First-principles data

[DFT-PBEsol] YSc₂N₃ (I4/mmm, #139), +2.4% biaxial strain in (001), no Poisson relaxation (remark: without LO-TO splitting): top zone-centre optical mode = 579 cm⁻¹
[CHGNet 0.3.0 (machine-learned potential)] ordered MoS₀.₅Se₁.₅, ultrathin sheet, under an in-plane biaxial strain of +0.75% (remark: without LO-TO splitting): top zone-centre optical mode = 354 cm⁻¹
[PBE+D3(BJ)] SbSe3 (P4/mmm) (remark: without LO-TO splitting): top zone-centre optical mode = 123 cm⁻¹
[PET-OMAD-S (machine-learned potential)] fluorite-type LaH₂, uniaxially strained by +1.5% along [001] (remark: without LO-TO splitting): top zone-centre optical mode = 849 cm⁻¹
[SevenNet-0+D3(BJ) (machine-learned potential)] TiSiN2O (Cc) (remark: without LO-TO splitting): top zone-centre optical mode = 914 cm⁻¹
[DFT-PBEsol] PbBr₂ (Pnma, #62), in the unit cell of PbCl₂ (remark: without LO-TO splitting): top zone-centre optical mode = 164 cm⁻¹
[DFT-PBEsol] LaTaO₄ (P2/c, #13) (remark: without LO-TO splitting): top zone-centre optical mode = 778 cm⁻¹ [experiment: LaTaO4 (P21/c): highest zone-centre phonon 832 cm⁻¹ (polycrystal, 97.5% dense, infrared reflectivity fit)]
[DFT-PBE] KScRu₂O₆ (P4/mmm, #123) (remark: without LO-TO splitting): top zone-centre optical mode = 807 cm⁻¹
[SevenNet-l3i5 (machine-learned potential)] HfCrSb₂ (P-3m1, #164) (remark: not the ground state; without LO-TO splitting): top zone-centre optical mode = 190 cm⁻¹
[DFT (LDA)] Bi₂Te₃ (R-3m, #166), +1.6% biaxial strain in (0001), no Poisson relaxation (remark: without LO-TO splitting): top zone-centre optical mode = 136 cm⁻¹ [experiment: unstrained Bi2Te3 (tetradymite, R-3m): highest zone-centre phonon 134 cm⁻¹ (Raman spectroscopy)]
[PET-OMat-S (machine-learned potential)] GaInN2 (R3m) (remark: without LO-TO splitting): top zone-centre optical mode = 621 cm⁻¹
[AM05] rutile SnO₂ (P4₂/mnm, #136) (remark: without LO-TO splitting): top zone-centre optical mode = 743 cm⁻¹ [experiment: highest zone-centre phonon 777 cm⁻¹ (rutile, single crystal, B2g mode)]
[r2SCAN+D3(BJ)] LiHgP (F-43m) (remark: doubtful: the k-mesh, or the interpolation on it, may be too coarse; without LO-TO splitting): top zone-centre optical mode = 276 cm⁻¹
[optB88-vdW] CdZnO2 (P-4m2), on the lattice of MgZnO2 (remark: without LO-TO splitting): top zone-centre optical mode = 609 cm⁻¹
[EAM (force field)] CoPtNi (P3m1, #156) (remark: without LO-TO splitting): top zone-centre optical mode = 278 cm⁻¹
[PBE+D3(BJ)] Ga₄Te₂SeS (P3m1, #156), ε_biax = +2.4% in the (0001) plane (remark: without LO-TO splitting): top zone-centre optical mode = 287 cm⁻¹